{"compound": "CoRuGa", "space_group": "P63/mmc", "method": "OFR2", "calculated band gap [eV]": 0.00}
{"compound": "MgTe3Zn2", "space_group": "No. 9", "method": "QSGW", "calculated band gap [eV]": 3.40}
{"compound": "PbCl2-type BaBrCl", "method": "r²SCAN+rVV10", "calculated band gap [eV]": 5.21}
{"compound": "Ga2MoO6", "space_group": "No. 136", "method": "HSE06", "calculated band gap [eV]": 2.00}
{"compound": "CaGeTe2", "space_group": "R-3m", "method": "HSE06 with spin-orbit coupling", "calculated band gap [eV]": 1.86}
{"compound": "CrVO4-type O4PV", "space_group": "No. 63", "method": "HSE06", "calculated band gap [eV]": 3.18}
{"compound": "CrO4Ti", "space_group": "No. 109", "method": "r²SCANh", "calculated band gap [eV]": 0.77}
{"compound": "Al4O8Si", "space_group": "No. 12", "method": "HSE06", "calculated band gap [eV]": 6.63, "experiment": "Al4O8Si (mullite, Pbam): band gap 7.7 eV (single crystal, 2:1-mullite)"}
{"compound": "Br2ORb4", "space_group": "No. 139", "system": "start: r²SCAN", "method": "GW (G0W0@r²SCAN)", "calculated band gap [eV]": 2.56}
{"compound": "As2Cd2Sr", "space_group": "No. 164", "method": "DD-RSH-CAM with spin-orbit coupling", "calculated band gap [eV]": 0.90}
{"compound": "STeZn2", "space_group": "No. 8", "method": "HSE06", "calculated band gap [eV]": 2.11, "experiment": "ZnS0.5Te0.5 (alloy): band gap 2.36 eV"}
{"compound": "C6N4", "space_group": "No. 14", "method": "GW (G0W0@r²SCAN)", "calculated band gap [eV]": 4.81}
{"compound": "Mg3Nb6O11", "space_group": "No. 164", "method": "HSE06", "calculated band gap [eV]": 1.22}
{"compound": "orthorhombic GeS", "space_group": "No. 62", "method": "HSE06", "calculated band gap [eV]": 1.69, "experiment": "band gap 1.6 eV"}
{"compound": "Bi2CoFeO6", "space_group": "No. 146", "method": "HSE06", "calculated band gap [eV]": 2.98}
{"compound": "Bi2S3Sb2", "space_group": "No. 166", "method": "optB86b-vdW", "calculated band gap [eV]": 0.00}
{"compound": "Ca3LaCr2Ti2O12", "space_group": "Pm", "method": "r2SCAN", "calculated band gap [eV]": 0.14}
{"compound": "InMg2O6Sb", "space_group": "No. 146", "method": "r2SCAN", "calculated band gap [eV]": 3.08}
{"compound": "Fe7O18Ti5", "space_group": "No. 1", "method": "r²SCAN+U", "calculated band gap [eV]": 1.23}
{"compound": "olivine-type Cd2GeO4", "space_group": "Pnma", "method": "r²SCAN+rVV10", "calculated band gap [eV]": 1.72, "experiment": "band gap 3.15 eV (powder, photoelectrolysis spectra)"}
{"compound": "Co2Cs2K4O5", "space_group": "No. 136", "method": "HSE06", "calculated band gap [eV]": 3.21}
{"compound": "LiRb2S4V", "space_group": "No. 70", "method": "HSE06", "calculated band gap [eV]": 2.62}
{"compound": "K-phase YSiO2N", "space_group": "C2/c", "method": "HSE06", "calculated band gap [eV]": 5.77}
{"compound": "Mg3MnNi3O8", "space_group": "No. 166", "method": "r²SCAN+U", "calculated band gap [eV]": 2.33}